Simulation summary

When Hf5Ru3 [P4/mmm] is calculated with DFT-PBEsol, the C33 is 260.6 GPa, the C44 is 85.10 GPa, the Voigt-Reuss-Hill Poisson ratio ν_VRH is 0.286, the polycrystalline longitudinal sound velocity is 4.543 km s⁻¹, the speed of sound (shear waves, polycrystal) is 2.485 km s⁻¹ and the θ_D^el is 317.3 K.
When Al2At3 [I41/amd, No. 141] (in the unit cell of Tl2At3) is calculated with DFT-PBEsol, the lowest zone-centre optic mode frequency (negative when imaginary) is -68.57 1/cm.
When SrCd5 [P6/mmm, No. 191] is calculated with DFT-r2SCAN, the lowest zone-centre optic mode frequency (negative when imaginary) is 38.44 1/cm.
We ran PET-OMat-S (machine-learned potential) on CuAgIn [Cc, No. 9] and found that its compression modulus is 76 GPa.
We ran DFT-PBEsol on Mn4GaAl [Cmmm, No. 65] (-2.4% (001) biaxial strain) and found that its lowest zone-centre optic mode frequency (negative when imaginary) is 207.6 1/cm.
When KYF4 (potassium yttrium tetrafluoride) [P4/mmm, No. 123] is calculated with DFT-PBEsol, the static ε_r is 7.7.
When SrMgZn4 [P6/mmm, No. 191] is calculated with DFT-PBEsol, the density of states within about 0.2 eV of the Fermi energy is 0.416 states/eV per atom, the isotropically averaged Drude plasma energy is 5.750 eV, the unscreened plasma energy in the basal plane is 6.754 eV, the Drude plasma frequency for light polarized along c is 2.820 eV, the ρ × λ (directional average) is 12.88 10⁻¹⁶ Ω m² and the bulk resistivity × MFP, basal plane is 9.717 10⁻¹⁶ Ω m².
When SnGe [P-3m1, No. 164] (P = 2 GPa) is calculated with DFT-HSE06 (remark: without LO-TO splitting), the top zone-centre optical mode is 253 1/cm.
We ran PET-OMAD-S (machine-learned potential) on RbCsAg2Te2 [C2/m, No. 12] and found that its maximum zone-centre vibrational frequency of the computational cell is 147.6 1/cm.
When Ba2PtCu [R3m, No. 160] is calculated with DFT-HSE06 (remark: doubtful: it includes the strain energy of another functional's geometry), the ΔH_f is -0.51 eV atom⁻¹.
We ran DFT-PBEsol on In2Al3P4Sb [R3m, No. 160] (-1% (11-20) biaxial strain) and found that its lowest zone-centre optic mode frequency (negative when imaginary) is 39.32 1/cm.
We ran DFT-r2SCAN on Ca2AgSn [P4/mmm] and found that its out-of-plane (c-axis) ρλ product is 41.80 10⁻¹⁶ Ω m².
We ran MACE-MPA-0 (machine-learned potential) on Ca2SiO4 (calcium orthosilicate) [P21/m, No. 11] and found that its atomic volume is 13.5 Å³ per atom. In experiments on Ca2SiO4 (P21/c), the volume is 14.02 Å³/atom (298 K, diffraction).
When HgAlSI [P3m1, No. 156] is calculated with PET-MAD-S 1.6+D3(BJ) (machine-learned potential), the C44 is 4.54 GPa, the Voigt-Reuss-Hill Poisson ratio ν_VRH is 0.287, the polycrystalline longitudinal sound velocity is 2.668 km s⁻¹, the speed of sound (shear waves, polycrystal) is 1.459 km s⁻¹ and the θ_D^el is 157.5 K.
We ran DFT-PBEsol on Cd5Se2Te3 [I-4m2] and found that its atomic volume is 31.7 Å³ per atom.
We ran DFT (LDA) on Nb2PtNi [I4/mmm, No. 139] and found that its density of states within about 0.2 eV of the Fermi energy is 0.716 states/eV per atom and its average Fermi velocity is 5.142 10⁵ m/s.